Computed values

* Sr2SnO4 (Cmce): HSE06 hybrid DFT theoretical bandgap 4.70 eV [expt.: optical gap 4.6 eV (roughly, at an unstated temperature, by optical absorption)]